DFT results

| Formula | Symmetry | System | Theory | Remark | Result | lab value |
|---|---|---|---|---|---|---|
| Ti2AlN | #194 | nitrogen-site phosphorus, 1 of 8 replaced | DFT-LDA | - | density of states within about 0.4 eV of the Fermi energy 0.459 states/eV per atom | - |
| Ba2Au5Ga | I4mm | (100) surface, 13.0 Å film | r2SCAN meta-GGA | - | average distance from each atom to its closest neighbor 2.771 Å; shortest interatomic distance 2.507 Å | - |
| L12 Fe3Pt | Pm-3m | Pb substituting for Fe, 1 in 24 | HSE06 hybrid DFT | doubtful: it includes the strain energy of another functional's geometry | energy of substitution 0.11 eV | - |
| BaCu2GaS4 (100) | #121 | 15.8 Å thick film | r2SCAN+D3(BJ)-ATM+SOC | doubtful: the cell's symmetry or starting geometry may have kept it from a lower structure | density of states within about 0.2 eV of the Fermi energy 0.605 states/eV per atom | - |
| Sc6In2N | #225 | neutral indium interstitial, cell size N_atoms = 36 | r2SCAN meta-GGA | - | largest displacement magnitude among host-lattice atoms 1.262 Å | - |
| ZrTiAu6 | #12 | - | r2SCAN+SOC | - | density of states within about 0.4 eV of the Fermi energy 0.588 states/eV per atom | - |
| Bi12SnO20 | #197 | oxygen-site selenium (3-fold site), 1 of 20 replaced | DSH | - | calculated largest Eg near the Fermi energy 3.430 eV; calculated E_LUMO − E_HOMO 3.430 eV | undoped Bi12SnO20 (I23): band gap = 2.86 eV (powder, 295 K, diffuse reflectance) |
| K2IrO4 | #12 | - | GGA-PBEsol | - | calculated VBM–CBM gap 0.00 eV | - |